Calculated properties

compound & space group & system & theory & remark & atomic volume [Å^3/atom] & lab value \\
\hline
MoRu & Amm2, no. 38 & - & GGA-PBEsol & - & 14.4 & - \\
fcc Cr & - & - & ADP (force field) & - & 13.4 & volume = 12.46 Å³/atom (diffraction) \\
rutile TiO$_{2}$ & - & ε$_{biax}$ = -1% in the (001) plane & revPBE & - & 10.7 & unstrained TiO2 (P42/mnm): volume = 10.41 Å³/atom (diffraction) \\
MnFe$_{3}$ & C2/m, no. 12 & +0.75% axial strain in the [100] direction & MACE-MPA-0 (machine-learned potential) & - & 10.8 & - \\
Sr$_{2}$CuTl$_{2}$O$_{6}$ & Cmce, no. 64 & -1.6% axial strain in the [010] direction & MACE-MPA-0 (machine-learned potential) & - & 15.0 & - \\
GaAlSb$_{2}$ & C2/m, no. 12 & - & DFT-LDA & - & 22.7 & - \\
HfZrO$_{4}$ & P$\bar{4}$m2, no. 115 & at 3 GPa & GGA-PBE & - & 11.2 & - \\
NiTi$_{2}$S$_{2}$Se$_{2}$ & Cm, no. 8 & -2% axial strain in the [100] direction & GFN1-xTB (tight binding) & doubtful: it relaxed to a cell whose proportions differ from the given one's by over 8% & 17.6 & - \\
Cd$_{3}$Hg$_{2}$Te$_{5}$ & R3m, no. 160 & ε$_{biax}$ = +1% in the (100) plane & MACE-MPA-0 (machine-learned potential) & - & 37.3 & - \\
B2 IrAl & - & at 2 GPa & GGA-PBE & - & 13.6 & - \\
Zn$_{4}$S$_{3}$Te & P3m1, no. 156 & - & PBEsol+D3 & - & 20.6 & - \\
NbWMo$_{2}$S$_{8}$ & Imm2, no. 44 & - & PBE+D3(BJ) & - & 17.6 & - \\
Cd$_{3}$PdN & Pm$\bar{3}$m, no. 221 & - & SevenNet-l3i5 (machine-learned potential) & - & 17.5 & - \\
V$_{2}$Nb$_{3}$Ta$_{2}$C$_{7}$ & R3m, no. 160 & - & PET-OMat-S (machine-learned potential) & - & 10.7 & - \\
GeBi$_{2}$Sb$_{2}$S$_{7}$ & P3m1, no. 156 & - & rVV10 & - & 25.2 & - \\
Ga2PAs & Cm & - & GFN1-xTB (tight binding) & - & 23.2 & - \\